TaPd4PtAu4 [Cmmm] by r²SCAN → mean atomic volume 16.1 Å3/atom
CaAlO(BO3) [Ccc2] by r²SCAN → mean atomic volume 12.9 Å3/atom [experiment: volume = 12.89 Å³/atom (diffraction)]
Al3 Li2 Mn2 [No. 139] by r²SCAN → mean atomic volume 15.1 Å3/atom
Be3 Co2 Si1 [No. 99] by r²SCAN → mean atomic volume 9.0 Å3/atom
MgGa2Te4 [R-3m] by r2SCAN+rVV10 → mean atomic volume 30.7 Å3/atom
Ti2Os4SnSi [P4/mmm] by r²SCAN → mean atomic volume 14.5 Å3/atom
Y5Ir3 [P63/mcm] by r²SCAN → mean atomic volume 23.4 Å3/atom
As1 Ge1 O7 Sb1 [No. 4] by r2SCAN+rVV10 → mean atomic volume 14.2 Å3/atom
CaY3MgInSe8 [Pmc21] by r2SCAN+rVV10 → mean atomic volume 28.5 Å3/atom
Ga3 Mg1 N12 Sb3 Zn5 [No. 7] by r2SCAN+rVV10 → mean atomic volume 12.4 Å3/atom
CaLaYHfCON2 [P4/nmm] by r²SCAN → mean atomic volume 15.0 Å3/atom
Hf12 N9 Zn8 [No. 147] by r²SCAN → mean atomic volume 13.7 Å3/atom